DFT results

| formula | space group | case | functional | remark | result | expt. |
|---|---|---|---|---|---|---|
| monoclinic silicon monoarsenide | - | - | r2SCAN+rVV10 | - | E_form -0.1 eV per atom | - |
| chalcopyrite zinc tin diarsenide | - | - | r2SCAN meta-GGA | - | average volume per atom 25 Å^3/atom | volume 25.04 Å³/atom (diffraction) |
| I-gold monobromide | I4₁/amd | - | r2SCAN+D4 | - | net magnetic moment μ 0.0 μB/atom | - |
| orthorhombic praseodymium scandium oxide | Pnma | - | DFT-LDA | 4f moments left out | net magnetic moment μ 0.0 μB/atom | - |
| trigonal barium thorium palladium phosphide (Ba₂Th₃Pd₅P₅) | P3m1 | - | r2SCAN meta-GGA | - | density 8.37 g cm⁻³; E_coh per atom 5.24 eV per atom; DOS at the Fermi level 0.426 per eV per atom | - |
| tetragonal sodium magnesium trifluoride | I4/mcm | - | r2SCAN meta-GGA | - | ε∞ 1.89; min. optical phonon freq. -95 cm⁻¹; highest phonon frequency at Γ with the non-analytical term correction 641 cm⁻¹ | - |
| tetragonal rubidium ruthenium phosphide (RbRuP) | P4/nmm | - | vdW-DF3-opt2 | - | calculated band gap 0.0 eV | - |
| cubic intermetallic YZn₂In | Fm-3m | - | r2SCAN meta-GGA | - | elastic shear modulus 19.8 GPa; elastic modulus 54.3 GPa | - |
| rhombohedral silver magnesium fluoride (AgMgF₃) | R-3c | - | r2SCAN+rVV10 | - | density 5.35 g cm⁻³; energy above the lowest-energy combination of other phases -16 meV atom⁻¹; E_coh per atom 4.33 eV per atom | - |
| cubic bismuth tetroxide | Fm-3m | - | r2SCAN meta-GGA | - | rms electron velocity at the Fermi level 3.04 10⁵ m/s | - |
| tetragonal gold beryllium silicide (Au₂Be₂Si) | I4/mmm | - | r2SCAN meta-GGA | - | density 10.29 g cm⁻³; energy above the lowest-energy combination of other phases 212 meV atom⁻¹; E_coh per atom 3.70 eV per atom; DOS at the Fermi level 0.28 per eV per atom | - |
| orthorhombic lithium strontium lanthanum selenide (LiSrLaSe₃) | Imm2 | - | HSE06 hybrid DFT | - | calculated band gap 2.7 eV | - |
| hexagonal nickel zinc gallium germanide (Ni₃ZnGaGe) | P-6m2 | - | r2SCAN meta-GGA | - | net magnetic moment μ 0.0 μB/atom | - |
| AlB2-type ytterbium disilicide | - | - | r2SCAN meta-GGA | - | E_form -0.5 eV per atom | - |
| rhombohedral cesium silver sulfide (CsAg₃S₈) | R-3m | element: S | r2SCAN, with a core hole | - | mean EB(S 2p3/2) with the core hole included 162.61 eV; span of 2p3/2 XPS binding energies over all sulfur sites 2.84 eV | - |
| trigonal intermetallic RhSn₄ | P3₁21 | - | r2SCAN meta-GGA | - | solar absorptivity of a planar surface 37 %; −Re(ε)/Im(ε) at a wavelength of 532 nm 0.16; spectral reflectance at 532 nm 63 %; luminous transmittance in daylight (10 nm film) 12 %; reflectance difference between polarizations at 532 nm 1 points; second-highest principal plasma energy divided by the highest 0.67 | - |
| rhombohedral barium mercury oxide (BaHgO₂) | R-3m | - | r2SCAN meta-GGA | - | ε∞ 3.43; minimum optical phonon frequency at q = 0 77 cm⁻¹; highest phonon frequency at Γ with the non-analytical term correction 706 cm⁻¹ | - |
| triclinic KSb₂(PO₄)(SO₄)₂ | P-1 | - | r2SCAN, of the electrons alone, at long wavelengths | - | index of refraction (n) 1.737; birefringence Δn 0.128 | - |
| tetragonal yttrium silver sulfide (YAgS₂) | P-42₁m | - | DD-r2SCANH with spin-orbit coupling | - | calculated band gap 2.5 eV | - |
| trigonal Na₂Nb₂TeS₃ | P3m1 | - | HSE06 hybrid DFT | - | calculated direct band gap 0.90 eV | - |
| tetragonal intermetallic LaMg₂Ga₂ | I4/mmm | - | r2SCAN meta-GGA | - | resistivity ρ at 300 K 23 uOhm cm | - |
| K2LiVO4 | I-4 | - | r2SCAN meta-GGA | - | static dielectric constant κ 9 | - |
| orthorhombic LuAlGeO₅ | Pbam | - | r2SCAN meta-GGA | - | DOS effective mass of electrons mde 0.39 m_0; smallest principal value of the conduction-band effective mass tensor 0.35 m_0; maximum directional electron effective mass 0.43 m_0; vertical energy gap from the conduction band edge to the next band up 1.09 eV; density of states effective mass of holes mdh 7.34 m_0; minimum eigenvalue of the hole effective-mass tensor 3.73 m_0 | - |
| antifluorite dilithium telluride | Fm-3m | - | HSE06 hybrid DFT | - | calculated band gap 3.2 eV | - |